Calculated properties

HISS gives ZnMgS2 (Pna2_1) a calculated smallest direct gap of 4.584 eV. r2SCAN meta-GGA gives TaPtAl (F-43m) a formation energy of -0.8 eV per atom. PET-OMat-S (machine-learned potential) predicts that CuLi3Cl4 (R3m) has a volume of 20 Å³ per atom. GLLB-SC predicts that CdCN2 (R-3m) has a calculated band gap of 4.0 eV. evGW0@r²SCAN predicts that MgSnCl6 (R-3) has a calculated band gap of 5.1 eV. r2SCAN meta-GGA predicts that Sr2AsBr (R-3m) (+1.2% biaxial strain in the (0001) plane) has a lowest optical phonon at the zone centre (negative if imaginary) of 63.47 cm⁻¹, a mean electronic relative permittivity of 5.071 and a long-wavelength refractive index (mean over directions) of 2.252. GLLB-SC gives β-cristobalite-type germanium dioxide (I-42d) a calculated band gap of 6.9 eV. As measured, GeO2 (rutile, P42/mnm) has a band gap of 4.68 eV (10 K, optical absorption). DFT (PBEsol) predicts that Al3RuTaTi (Amm2) has a bulk modulus of 162 GPa. SevenNet-l3i5 (machine-learned potential) predicts that InPdHfLi (F-43m) has a formation energy of -0.5 eV per atom. HSE06 hybrid DFT predicts that Co4Pt (Immm) (on the lattice of Co4Ni) has a magnetic moment of 1.7 μB per atom. AM05 predicts that SrRu2SiP (I4mm) has a density of states within about 0.2 eV of the Fermi level of 0.453 states/eV per atom. DFT (PBEsol) predicts that Ru4MoY3 (P4/mmm) has a density of states within about 0.2 eV of the Fermi level of 0.586 states/eV per atom, a shear modulus (Hill average) of 55.66 GPa, a Young's modulus (Hill average) of 148.4 GPa, an elastic constant C11 of 243.7 GPa, an elastic constant C12 of 110.6 GPa and an elastic constant C13 of 101.6 GPa.